First-principles data

Calculations on ordered Ti2CoAl2.5Ga0.5 [No. 139] with HSE06 yield a calculated band gap of 0.00 eV.
With HISS, we obtain for Ag2TaAsO6 [No. 2] (in the Ag2VAsO6 lattice) a calculated band gap of 4.12 eV.
With HSEsol, we obtain for TaTi5C3 [No. 157] a calculated band gap of 0.00 eV.
With optB88-vdW, we obtain for D022-Mn3Ga [I4/mmm] (+2% uniaxial strain along [001], other dimensions held) a calculated band gap of 0.00 eV. When unstrained Mn3Ga (tetragonal DO22, I4/mmm) is measured, the band gap is 0 eV (a metal, no gap).
With PBEsol+D3(BJ), we obtain for In4Al2PAs5 [No. 156] a calculated band gap of 0.46 eV.
Calculations on Cs2La2ZnCdS6 [Amm2] with HSE06 yield a calculated band gap of 3.69 eV.
Calculations on Heusler TiRu2Al with mBEEF yield a calculated band gap of 0.00 eV.
With r2SCAN+rVV10, we obtain for Sr5Sb2OTe [No. 123] a calculated band gap of 1.22 eV.
With r2SCAN, we obtain for SnPSe [No. 71] a calculated band gap of 0.23 eV.
With HSEsol, we obtain for Sc3Bi2Se [Immm] a calculated band gap of 0.00 eV.
Calculations on YScC [P2/m] (+2.4% uniaxial strain along [010], other dimensions held) with HISS+SOC yield a calculated band gap of 0.00 eV.
With TM, we obtain for ordered Mg0.75Cd0.25S0.25Te0.75 [No. 160] (in the Mg3ZnSTe3 lattice) a calculated band gap of 1.99 eV.
Calculations on ordered Mg0.25Zn0.75S0.5Se0.5 [No. 5] with DD-PBE0 yield a calculated band gap of 3.27 eV.
With mTASK, we obtain for ordered CuGaSe0.5Te1.5 [No. 5] ((001) biaxial strain, ε = -2.4%) a calculated band gap of 1.12 eV.
With HSE06@PBE, we obtain for CdIn2S4 (cadmium thioindate) [No. 82] (in the CdGa2S4 lattice) a calculated band gap of 2.36 eV. In the lab, unstrained CdIn2S4 (spinel, Fd-3m) shows a band gap of 2.2 eV (298 K, indirect).
With GAM, we obtain for α-sodium aluminum dioxide a calculated band gap of 4.79 eV.
With r2SCAN+rVV10, we obtain for NiCrF6 [R-3] a calculated band gap of 0.30 eV.
With HISS, we obtain for BaV2O6 (barium metavanadate) [No. 55] a calculated band gap of 4.20 eV.
With HISS, we obtain for RbYIn2Br6 [No. 146] a calculated band gap of 3.99 eV.
Calculations on ordered Y2Se2.5S0.5 [No. 2] with HSE06 yield a calculated band gap of 1.93 eV.
Calculations on CaMg5P4 [No. 164] ((0001) biaxial strain, ε = +0.8%) with DD-r2SCANH yield a calculated band gap of 2.25 eV.
Calculations on ScVO4 (scandium orthovanadate) [No. 13] with WC yield a calculated band gap of 1.92 eV. Experimentally, ScVO4 (I41/amd) has an optical gap of 3.49 eV (77 K, lowest band of the luminescence excitation spectrum).
With HSE06, we obtain for ordered Cd0.2Zn0.8Se0.4Te0.6 [No. 160] (under uniaxial strain of +2% in the [1-100] direction, other dimensions fixed) a calculated band gap of 1.06 eV.
Calculations on Bi2Se3 (dibismuth triselenide) [No. 11] ((100) biaxial strain, ε = -1.5%) with HSE06 yield a calculated band gap of 1.56 eV. As measured, unstrained Bi2Se3 (phase not stated) has a band gap of 0.3 eV (approximate value).
With PBEsol, we obtain for BeLi2Cl4 [No. 121] (in the BeLi2Br4 lattice) a calculated band gap of 5.51 eV.
Calculations on wurtzite magnesium selenide ((11-20) biaxial strain, ε = +3.6%) with DD-r2SCANH yield a calculated band gap of 4.08 eV. In the lab, unstrained MgSe (zinc blende, F-43m) shows a band gap of 4.05 eV (300 K).
With HSE06, we obtain for YAlSbAsO8 [No. 119] (in the YScSbAsO8 lattice) a calculated band gap of 3.11 eV.
With evGW0@PBEsol, we obtain for In2Ga4PAs5 [No. 25] (ε_[001] = -3.6%, uniaxial) a calculated band gap of 0.90 eV.
With r2SCAN+rVV10+SOC, we obtain for SnCd4Se5 [I-4] (+2% biaxial strain in the (001) plane) a calculated band gap of 1.52 eV.
With LDA, we obtain for HfRuAl2 [F-43m] (on the lattice of TiRuAl2) a calculated band gap of 0.27 eV.
With DD-r2SCANH, we obtain for AgCd2GaTe4 [No. 121] ((001) biaxial strain, ε = -0.5%) a calculated band gap of 1.55 eV.
Calculations on Ga2SiS [No. 122] with DD-RSH-CAM yield a calculated band gap of 2.06 eV.